First-principles data

Calculations on NbP (niobium phosphide) in No. 187 with GGA-PBEsol yield a Debye temperature from elastic wave velocities of 565.3 K.

With GGA-PBEsol, we obtain for zinc-blende cadmium telluride in No. 216 ((111) biaxial strain, ε = +1.5%) an E_strained − E_unstrained of 3.246 meV atom⁻¹ and a half-trace of the in-plane stress tensor (compression negative) of 1.083 GPa.

Calculations on α-zirconium in No. 194 (pressurized to 3 GPa) with PET-OMAD-S (machine-learned potential) (remark: without LO-TO splitting) yield an ω_max(Γ) of 174 cm⁻¹.

With GGA-PBEsol, we obtain for the Cd-In compound CdIn2 in No. 225 (remark: doubtful) an average Fermi velocity of 13.15 10⁵ m/s.

Calculations on SrGaGeH in P3m1 with GGA-PBE yield a hole effective mass (harmonic mean over directions) of 0.094 m0.

In the lab, YZn (Pm-3m) shows a = 3.578 Å (diffraction). With GGA-PBEsol, we obtain for B2 YZn an a-axis length of 3.522 Å, a theoretical density of 5.866 g cm⁻³ and an average nearest-neighbor distance ⟨dNN⟩ of 3.050 Å.

Calculations on the Ru-Pt compound Ru2Pt in No. 164 with GGA-PBE yield a V/N of 14.4 Å^3/atom.

With GGA-PBEsol, we obtain for antifluorite potassium telluride ((001) biaxial strain, ε = +2%) a G_VRH of 6.84 GPa, a Young's modulus E in the Hill approximation of 17.44 GPa, an E_strained − E_unstrained of 2.418 meV atom⁻¹, a half-trace of the in-plane stress tensor (compression negative) of 0.513 GPa and a Poisson's ratio (Voigt–Reuss–Hill average) of 0.275.

With PET-OMAD-S (machine-learned potential), we obtain for Nb in Im-3m (-3% uniaxial strain along [110]) an E_strained − E_unstrained of 2.791 meV atom⁻¹ and an applied uniaxial stress (σ > 0 for tension) of -1.743 GPa.

Calculations on the sodium zinc phosphide NaZnP in No. 216 with PET-OMat-S (machine-learned potential) yield a G_VRH of 16.23 GPa, a Young's modulus E in the Hill approximation of 43.62 GPa, a C11 of 98.81 GPa, a C12 of 20.47 GPa, a C44 of 8.14 GPa and a Poisson's ratio (Voigt–Reuss–Hill average) of 0.344.

When Cd (P63/mmc) is measured, the bulk modulus is 44.8 GPa (isothermal, piston-cylinder compression). With PET-OMat-S (machine-learned potential), we obtain for hcp Cd in P63/mmc a bulk modulus B of 41 GPa.

Calculations on the hafnium zirconium titanium nitride Hf2ZrTiN4 in No. 99 with GGA-PBEsol yield an intrinsic resistivity at 300 K of 20.1 micro-ohm cm.

When ZnO (P63mc) is measured, the volume is 11.80 Å³/atom (diffraction). Calculations on rock-salt zinc oxide with PET-OMAD-S (machine-learned potential) yield a V/N of 9.7 Å^3/atom.

When KI (Fm-3m) is measured, the band gap is 6.0 eV (rocksalt). With AM05, we obtain for KI (potassium iodide) in No. 225 a computed E_gap of 4.09 eV.

Experimentally, BP (F-43m) at ambient pressure has a C44 of 160 GPa (293 K), a Poisson's ratio of 0.19 and a Debye temperature of 985 K. Calculations on zinc-blende BP in F-43m (at 5 GPa) with GGA-PBEsol yield a C44 of 197.4 GPa, a Poisson's ratio (Voigt–Reuss–Hill average) of 0.152, a polycrystalline longitudinal elastic wave velocity vl of 11.58 km s⁻¹, a shear sound speed (polycrystalline) of 7.415 km s⁻¹ and a Debye temperature from elastic wave velocities of 1083 K.

Calculations on the barium palladium phosphide BaPd2P2 in No. 139 with DFT-LDA (remark: without LO-TO splitting) yield an ω_max(Γ) of 276 cm⁻¹.

In the lab, unstrained SnO2 (rutile, P42/mnm) shows a highest zone-centre phonon of 779.2 cm⁻¹ (powder, Raman). Calculations on rutile tin dioxide (biaxially strained by -3% in the (001) plane, cell otherwise fixed) with rigid-ion Morse (force field) (remark: without LO-TO splitting) yield an ω_max(Γ) of 951 cm⁻¹.

With PBE+D3(BJ), we obtain for ZrNCl (zirconium nitride chloride) in No. 166 (pressurized to 1.5 GPa) a change in cell volume of -2.999 %.

With HSE06 hybrid DFT, we obtain for CdAs2O6 in P-31m a computed lowest direct bandgap of 4.358 eV.

Experiment gives Cu3SbS4 (I-42m) a = 5.38 Å (298 K) and a density of 4.69 g/cm³ (famatinite, 299 K, X-ray cell volume). Calculations on famatinite Cu3SbS4 in No. 121 with GGA-PBEsol yield an a-axis length of 5.339 Å, a c-axis lattice parameter of 10.63 Å, a theoretical density of 4.827 g cm⁻³ and an average nearest-neighbor distance ⟨dNN⟩ of 2.286 Å.

Calculations on the V-Sc compound VSc in No. 221 with GGA-PBEsol (remark: not the ground state) yield a theoretical density of 4.256 g cm⁻³, an average nearest-neighbor distance ⟨dNN⟩ of 2.897 Å, an a-axis length of 3.345 Å and a mean bond length between the Sc site and its 8 nearest neighbours of 2.897 Å.

With GGA-PBEsol, we obtain for LuTiRu2 in Fm-3m a V/N of 15.8 Å^3/atom.

With GGA-PBEsol, we obtain for SiGe in No. 164 (+3.6% [0001] uniaxial strain) a bulk modulus B of 71 GPa.

With GGA-PBE, we obtain for NbIr3 in Pm-3m a minimum optical phonon frequency ω_min at the Γ point (imaginary modes negative) of 131.7 cm⁻¹.